Calculated properties

compound; space group; case; functional; remark; result; lab value
tetragonal TaW2Ge3Si3; No. 107; -; PET-OMat-S (machine-learned potential); -; "second-order elastic constant C44 146.9 GPa; isotropic Poisson ratio (VRH) 0.199; isotropic aggregate V_P 5.833 km s⁻¹; shear sound speed (polycrystalline) 3.577 km s⁻¹; Debye temperature (elastic) 478.2 K"; -
rhombohedral TiTaC2; No. 166; -; DFT-PBEsol; -; "a-axis lattice constant 3.097 Å; cell length c 15.12 Å; ρ 10.03 g/cc; average nearest-neighbor distance ⟨d_NN⟩ 2.181 Å; shortest Ti–X distance (X in the first shell) 2.174 Å; maximum distance from Ti to its first-shell neighbors 2.174 Å"; -
ZrSeTe; -; nanosheet, same cell size and shape as MoSeTe; DFT-PBE; -; "average nearest-neighbor distance ⟨d_NN⟩ 2.717 Å; distance between the outermost atomic planes 4.207 Å; average nearest-neighbor distance at the 8-coordinate Zr site 2.922 Å"; -
NiO; P42/mmc; -1% uniaxial strain along [100]; rigid-ion Morse (force field); -; average volume per atom 11.7 Å^3/atom; unstrained NiO (Fm-3m): volume = 9.12 Å³/atom (diffraction)
tetragonal Ga2AlPAs2; No. 119; -; DFT-PBE; -; "second-order elastic constant C13 47.32 GPa; second-order elastic constant C33 109.3 GPa; second-order elastic constant C44 54.47 GPa; isotropic Poisson ratio (VRH) 0.236; H_V (empirical estimate) 6.550 GPa; isotropic aggregate V_P 5.446 km s⁻¹"; -
monoclinic In2Ga5AlN8; No. 8; (100) plane strained biaxially by +3%; DFT-PBEsol; -; "a-axis lattice constant 21.65 Å; unit-cell parameter b 3.348 Å; cell length c 5.824 Å; ρ 5.854 g/cc; average nearest-neighbor distance ⟨d_NN⟩ 1.969 Å; shortest N–X distance (X in the first shell) 1.906 Å"; -
ZrNbSi2; Pmmm; at 7.5 GPa; DFT-PBE; -; minimum optical phonon frequency ω_min at the Γ point (imaginary modes negative) 59.38 cm^-1; -
orthorhombic ordered Ta0.5Nb0.5N; No. 25; ordered, space group Pmm2, 33% unlike pairs; DFT-PBE; -; computed band gap 0.00 eV; -
Ge; P43212; +1.2% uniaxial strain along [110]; DFT-PBE; without LO-TO splitting; highest-frequency Γ mode without LO–TO splitting 268 cm^-1; unstrained Ge (diamond, Fd-3m): highest zone-centre phonon = 300.7 cm⁻¹ (single crystal, 298 K, Raman scattering)
cubic Ga4N; No. 221; same cell size and shape as Fe4N; DFT-PBE; -; density of electronic states g(E) within roughly 0.2 eV on either side of the Fermi level 0.344 states/eV per atom; -
rhombohedral RhCo; No. 166; -; DFT-PBEsol; -; magnetic moment per atom 0.00 μB/atom; -
orthorhombic In3PAs2; No. 44; -; GFN1-xTB (tight binding); without LO-TO splitting; highest-frequency Γ mode without LO–TO splitting 326 cm^-1; -
BiSb; F-43m; -; DFT-PBEsol; -; average volume per atom 43.5 Å^3/atom; -
cubic CoPt; No. 221; -; DFT-PBE; -; average volume per atom 13.8 Å^3/atom; CoPt (P4/mmm): volume = 13.34 Å³/atom (diffraction)
hexagonal AlGeN2; No. 194; -; MACE-MPA-0 (machine-learned potential); -; ΔE_f -0.19 eV per atom; -
Y2AgO4; I4/mmm; at 4 GPa; DFT-PBEsol; -; average volume per atom 12.7 Å^3/atom; -
monoclinic W3Ge2Si4; No. 8; -; PET-OMat-S (machine-learned potential); without LO-TO splitting; highest-frequency Γ mode without LO–TO splitting 392 cm^-1; -
VCu2Ge; P4/mmm; -; DFT (LDA); -; "density of electronic states g(E) within roughly 0.2 eV on either side of the Fermi level 0.539 states/eV per atom; average electron speed at the Fermi level 3.223 10⁵ m/s"; -
monoclinic Zr2As3NS12; No. 6; -; PET-MAD-S 1.6 (machine-learned potential); -; ΔE_f -0.46 eV per atom; -
trigonal KPdS6I; No. 149; -; DFT-PBEsol; -; ΔE_f 0.12 eV per atom; -
hexagonal FeSb; No. 194; without spin polarization; DFT-PBE; -; "density of electronic states g(E) within roughly 0.4 eV on either side of the Fermi level 1.355 states/eV per atom; relative energy vs. the run started from ferromagnetic order 141.8 meV per Fe atom"; -
Ge2N2O; Cmc21; +2% uniaxial strain along [010]; PET-OMat-S (machine-learned potential); -; average volume per atom 14.5 Å^3/atom; unstrained Ge2N2O (Cmc21): volume = 13.68 Å³/atom (diffraction)
willemite-II Si3N4; I-43d; -1% biaxial strain in the (001) plane; PET-OMAD-S (machine-learned potential); -; "E_strain 2.008 meV per atom; mean biaxial stress (tension positive) -3.359 GPa"; -
monoclinic Hf3Zr3Ti2O16; No. 5; (010) plane strained biaxially by +1%; mBJ; -; computed band gap 4.26 eV; -